First-principles data

| Compound | Theory | Average volume per atom [Å³ per atom] | measured |
|---|---|---|---|
| fluorite-type LuH2 | PBEsol+SOC | 10 | volume = 10.62 Å³/atom (diffraction) |